Computed values

Compound	Symmetry	System	Method	Remark	Result	measured
C2Co3Fe3Mg2	P4mm, tetragonal	+0.5% axial strain in the [110] direction	PBEsol	-	magnetic moment 0.5 μB per atom	-
ordered HgS0.2Se0.6Te0.2	Imm2, orthorhombic	-	r2SCAN	-	volume per atom 30 Å³/atom	-
GeO6Si2	C2, monoclinic	-	PBE	doubtful	harmonic average of the effective mass of holes over crystal directions 3.571 m0	-
Cd2Cr2O5	Ima2, orthorhombic	-	PBE+U	-	magnetic moment 0.7 μB per atom	-
wurtzite CdO	-	-	SevenNet-l3i5 (machine-learned potential)	-	volume per atom 17 Å³/atom	CdO (Fm-3m): volume = 12.94 Å³/atom (diffraction)
fcc W	-	-	CHGNet 0.3.0 (machine-learned potential)	-	volume per atom 17 Å³/atom	W (Im-3m): volume = 15.85 Å³/atom (298 K, diffraction)
PdPtGeSi	P4mm	-	SevenNet-l3i5 (machine-learned potential)	doubtful: it relaxed to a cell whose proportions differ from the given one's by over 8%; without LO-TO splitting	highest-frequency Γ mode without LO–TO splitting 304 cm-1	-
ordered Sn0.5Ge0.25Si0.25O2	Pmmm, orthorhombic	-	PBEsol	-	a 3.008 Å; b lattice parameter 6.415 Å; lattice parameter c 6.520 Å; ρ 6.153 g/cc; mean NN distance 1.908 Å; d_min(O–first shell) 1.812 Å	-
La2MnSb4	P-4m2, tetragonal	strained +5.4% in shear between [100] and [001]	LDA	-	DOS near E_F (about ±0.4 eV) 0.439 states/eV per atom; largest local magnetic moment (spin contribution) 3.575 μB	-
As2EuPdPt	P4/nmm, tetragonal	-3% (001) biaxial strain	PBE	-	a 4.353 Å; lattice parameter c 10.35 Å; ρ 10.22 g/cc; mean NN distance 2.669 Å; d_min(Pd–first shell) 2.456 Å; maximum first-shell bond length around palladium 2.550 Å	-
GeS	-	2D sheet	PBE	-	a 3.657 Å; b lattice parameter 4.453 Å; mean NN distance 2.423 Å; thickness t measured between outermost atomic centres 2.562 Å; d_min(Ge–first shell) 2.423 Å; maximum first-shell bond length around germanium 2.470 Å	-
InNiSn2	P-6m2, hexagonal	-	MACE-MPA-0 (machine-learned potential)	-	formation energy per atom -0.1 eV/atom	-
AsBr3CuRb4	P-6m2, hexagonal	-	PET-OMat-S (machine-learned potential)	-	c44 0.92 GPa	-
Sc3InN4	R-3m	-	PBE	-	energy per atom referenced to the P2/m atomic arrangement -8.955 meV/atom	-
LuO7Si2Y	C2, monoclinic	-	PBEsol	-	lowest q = 0 optical phonon frequency ν_opt (minus sign if imaginary) 100.3 cm-1; ε_∞ (isotropic average) 3.301; direction-averaged n(0) 1.817	-
Pb3Ge7	R3m	-	PBEsol	-	DOS near E_F (about ±0.2 eV) 0.154 states/eV per atom	-
ordered Ge0.25Si0.75	P-4m2, tetragonal	-	GFN1-xTB (tight binding)	-	lowest q = 0 optical phonon frequency ν_opt (minus sign if imaginary) 101.6 cm-1	-
ordered W0.5Mo0.5	P4/mmm, tetragonal	at the lattice parameters of WRu	PBE	-	mean NN distance 2.755 Å; mean Mo-site bond distance (CN = 12) 2.769 Å	-
AsIn3PSb	Cm, monoclinic	-3.6% (001) biaxial strain	PBEsol	-	volume per atom 29 Å³/atom	-
HfZrCN	P2/m	-1% uniaxial strain along [001]	PBEsol	-	a 5.629 Å; b lattice parameter 3.247 Å; lattice parameter c 5.563 Å; ρ 10.24 g/cc; mean NN distance 2.279 Å; d_min(N–first shell) 2.289 Å	-
K2SeBr6	Fm-3m	-1% uniaxial strain along [111]	PBE	-	strain energy per atom 0.241 meV/atom; uniaxial stress (tension positive) -0.174 GPa	-
ordered Hf0.75Zr0.25S0.75Se1.25	P3m1, trigonal	+3.6% (0001) biaxial strain	HSE06@PBE	-	calculated band gap E_g 1.4 eV	-
Pb2HfZrO6	P4/mmm	at 4 GPa	MACE-MPA-0+D3(BJ) (machine-learned potential)	-	volume per atom 14 Å³/atom	-
ordered SnPtS2Te1.5Se0.5	-	2D sheet	revPBE	doubtful	ionization potential (IP) 4.5 eV	-
C2NbV	Imma, orthorhombic	-	PET-OMAD-S (machine-learned potential)	-	speed of sound (shear waves, polycrystal) 4.706 km s⁻¹; θ_D from elastic constants 724.7 K	-
CuMnSb	I-4m2, tetragonal	+2% axial strain in the [110] direction	PBEsol	-	a 4.266 Å; lattice parameter c 5.902 Å; ρ 7.431 g/cc; mean NN distance 2.594 Å; d_min(Cu–first shell) 2.594 Å; maximum first-shell bond length around copper 2.594 Å	-
LiMg7	P-6m2, hexagonal	-0.5% (0001) biaxial strain	PET-MAD-S 1.6 (machine-learned potential)	-	strain energy per atom 0.314 meV/atom; mean in-plane stress (negative in compression) -0.452 GPa	-
As4Ga3In2N	R3m, rhombohedral	-	r2SCANh	-	calculated lowest direct bandgap 0.279 eV	-
O3SiZn	Cm, monoclinic	-	PBEsol	-	ρ 4.722 g/cc; mean NN distance 1.742 Å; a 11.94 Å; b lattice parameter 2.812 Å; lattice parameter c 6.216 Å; conventional-cell β 107.5 degrees	O3SiZn (amorphous): density = 3.86 g/cm³ (glass)
fluorite-type Al2Cu	-	-	rev-vdW-DF2	-	volume per atom 16 Å³/atom	Al2Cu (I4/mcm): volume = 14.96 Å³/atom (diffraction)
Co3GaGeMn3	P4mm, tetragonal	+1% axial strain in the [001] direction	PBEsol	-	DOS near E_F (about ±0.2 eV) 0.904 states/eV per atom; electron spin polarization in an energy window around E_F 4.08 %; largest local magnetic moment (spin contribution) 2.231 μB; strain energy per atom 0.148 meV/atom; uniaxial stress (tension positive) 0.402 GPa	-
BrCa2Sb	P-6m2, hexagonal	-	PET-OMat-S (machine-learned potential)	-	lowest q = 0 optical phonon frequency ν_opt (minus sign if imaginary) 59.86 cm-1	-